Simulation summary

formula; symmetry; system; method; remark; result; lab value
In2GaAlSe6; P-6m2; -; PBEsol+D3(BJ)-ATM; -; volume 23.6 Å³ per atom; -
Li5TaO5; C2/m; uniaxially strained by -0.8% along [100]; GGA-PBE; doubtful; mean electron mass 0.96 electron masses; -
TaNb2PO10; Pm; using the TaNb2VO10 cell parameters; TPSS; -; calculated smallest direct gap 1.357 eV; -
PtNiSi2; Pmn21; uniaxially strained by -3% along [010]; vdW-DF-cx; -; volume 13.6 Å³ per atom; -
Y2GaIn2As; Amm2; -; GGA-PBE; -; "density 6.478 g/cm³; mean distance to the nearest neighbour 2.972 Å; lattice constant a 6.025 Å; lattice constant b 4.472 Å; lattice constant c 10.51 Å; mean distance from the In site to its 10 nearest neighbours 3.133 Å"; -
Ge2STe; Pm; -; GGA-PBEsol; -; "shortest distance from S to its first shell of neighbours 2.430 Å; longest distance from S to its first shell of neighbours 2.541 Å"; -
CdI2-type platinum diselenide; -; under 1.5 GPa pressure; PBE+D3(BJ); -; change in volume -2.158 %; -
Pb2TiZrO6; P4/mmm; -; GGA-PBE; -; energy of formation -2.34 eV per atom; -
AgCu2In; F-43m; -; MACE-MPA-0 (machine-learned potential); -; volume 16.0 Å³ per atom; -
Cu2ReMoO6; R-3; -; GGA-PBE; -; "density 7.806 g/cm³; mean distance to the nearest neighbour 1.972 Å; lattice constant a 5.137 Å; lattice constant c 14.11 Å; mean distance from the Cu site to its 3 nearest neighbours 1.986 Å"; -
VW2MoSi8; P2/m; (010) biaxial strain, ε∥ = +2%, ε⊥ = 0; WC; -; density of states within about 0.4 eV of the Fermi level 0.259 states/eV per atom; -
PtSn4; Ccce; +3% uniaxial strain along [001]; PET-MAD-S 1.6 (machine-learned potential); -; "energy relative to the unstrained cell 5.035 meV/atom; uniaxial stress, positive in tension 2.284 GPa"; -
NiAl5; C2/m; -; r²SCAN; -; volume 14.5 Å³ per atom; -
SnSiO4; Pnc2; +3.38% [001]/[010] shear strain; MACE-MPA-0 (machine-learned potential); -; "energy relative to the unstrained cell 1.246 meV/atom; shear stress 1.200 GPa"; -
Cd8S5Se3; Pm; uniaxially strained by +0.5% along [001]; Stillinger-Weber (force field); -; volume 25.9 Å³ per atom; -
InGa3Al2N6; P3m1; -; PBE+D3(BJ); doubtful: it includes the strain energy of another functional's geometry; energy of formation -0.75 eV per atom; -
Zn4SSe2Te; Pmm2; uniaxially strained by +2% along [100]; GLLB-SC; -; calculated smallest direct gap 1.949 eV; -
GaAl2N3; P3m1; biaxially strained by +1.5% in the (10-10) plane; GLLB-SC; doubtful; hole mass (harmonic mean over directions) 0.605 m_e; -
La2BiSb3; Aem2; -; GGA-PBEsol; -; volume 30.0 Å³ per atom; -
InGaTe2; I222; biaxially strained by +2% in the (010) plane; r2SCAN+SOC; -; "energy relative to the unstrained cell 3.427 meV/atom; mean in-plane stress, positive in tension 0.854 GPa"; -
CuSn5O6; P4mm; biaxially strained by -2.4% in the (001) plane; DFT-LDA; -; "density of states within about 0.4 eV of the Fermi level 0.139 states/eV per atom; energy relative to the unstrained cell 12.39 meV/atom; mean in-plane stress, positive in tension -5.409 GPa"; -
AlCoPtNi; Pmmm; uniaxially strained by +1% along [001]; GGA-PBE; -; net moment 0.46 μB per atom; -
BiSb3Se6; -; sheet; PBE+D3; doubtful; electron affinity 3.97 eV; -
Ag2In; P63/mmc; -; GGA-PBEsol; -; volume 18.4 Å³ per atom; -
Lu4Sb3P; Pm-3m; -; PBE+D4; -; bulk modulus 73 GPa; -
CdPSe3; R-3; (0001) biaxial strain, ε∥ = +2%, ε⊥ = 0; r2SCAN+D3(BJ); -; "mean distance to the nearest neighbour 2.329 Å; shortest distance from Cd to its first shell of neighbours 2.852 Å; longest distance from Cd to its first shell of neighbours 2.887 Å"; -
palladium silicide (Pd2Si); P-62m; under 2.5 GPa pressure; rev-vdW-DF2; -; volume 14.2 Å³ per atom; Pd2Si (P-62m) at ambient pressure: volume = 13.94 Å³/atom (diffraction)
Ir6GeSi2; P-62m; -; PBEsol+SOC; -; calculated band gap 0.00 eV; -
In2GaSb3; I-4m2; -; PET-OMat-S (machine-learned potential); without LO-TO splitting; top optical phonon 190 cm⁻¹; -
WMoSe4; P-6m2; +0.75% biaxial strain in the (0001) plane; PET-OMAD-S+D3(BJ) (machine-learned potential); -; volume 19.0 Å³ per atom; -
Ta2Mo3Co3; Amm2; -; r²SCAN; -; density of states within about 0.2 eV of the Fermi level 1.177 states/eV per atom; -
cubic LaAlO3; Pm-3m; -3% biaxial strain in the (110) plane; PET-OMat-S (machine-learned potential); -; volume 10.6 Å³ per atom; unstrained LaAlO3 (Pm-3m): volume = 11.08 Å³/atom (diffraction)